First-principles data

r2SCAN+U gives Li2Ni2(SO4)3 [Pbcn] a crystallographic density D_x of 3.11 g/cm³ and an energy relative to competing phases of 19 meV atom⁻¹. r2SCAN gives MgGa2GeO6 [P2/c] a V/N of 10.7 Å^3/atom. r2SCAN+rVV10 gives SiS3 [P-1] a V/N of 25.3 Å^3/atom. r2SCAN+rVV10 predicts that NaCdInBi2 [P2/m] has a crystallographic density D_x of 7.19 g/cm³, an energy relative to competing phases of 23 meV atom⁻¹, a cohesive energy per atom of 2.23 eV/atom and a N(E_F) of 0.08 per eV per atom. r2SCAN+rVV10 gives 3R-GaSe a V/N of 24.5 Å^3/atom. In experiments on GaSe (P63/mmc), the volume is 24.24 Å³/atom (diffraction). r2SCANh gives MgBe2H6 [C2/c] a theoretical band gap of 6.16 eV. HSE06 gives NaMoO2 [C2/m] a max. atomic moment of 0.98 Bohr magnetons and a magnetization of 0.00 T. r2SCAN+DMFT at 600 K with a fixed double counting predicts that CoNi4GeTe2 [R-3m] (double counting: fixed, kelvin: 600) has a percentage of magnetic-ion-derived states at the poorer edge of the DMFT gap E_g, reported as 0 if E_g is zero or set by a wide band of 0.00 %. r2SCAN+rVV10 gives Cu2NiWS6 [P1] a V/N of 20.7 Å^3/atom. r2SCAN predicts that TiWN2 [P63/mmc] has a bulk modulus B_0 of 330 GPa. r2SCAN predicts that the LaMg2H7 (100) surface [P41212] has an E_vac − E_VBM of 5.18 eV. r2SCAN predicts that InGe2 [R-3m] has a crystallographic density D_x of 5.81 g/cm³, a cohesive energy per atom of 3.37 eV/atom and a N(E_F) of 0.16 per eV per atom. r2SCAN predicts that ZnGaAlO4 [C2/m] has a crystallographic density D_x of 5.44 g/cm³, an energy relative to competing phases of 5 meV atom⁻¹ and a cohesive energy per atom of 5.20 eV/atom. r2SCAN+U gives Cs2BiCu3F11 [Cm] a stabilisation energy of spiral magnetic order with respect to the lowest-energy collinear order of 1.0 meV per magnetic atom and a deviation from collinearity of the nearest mutually rotated spins in the spin spiral of 77 degrees. r2SCAN+U gives MgW2O6 [C2/m] a V/N of 12.2 Å^3/atom. r2SCAN+rVV10 predicts that AgBiRuO4 [P1] has a max. atomic moment of 1.32 Bohr magnetons, a magnetization of 0.00 T and an abs(P(E_F)) of 0.00 %.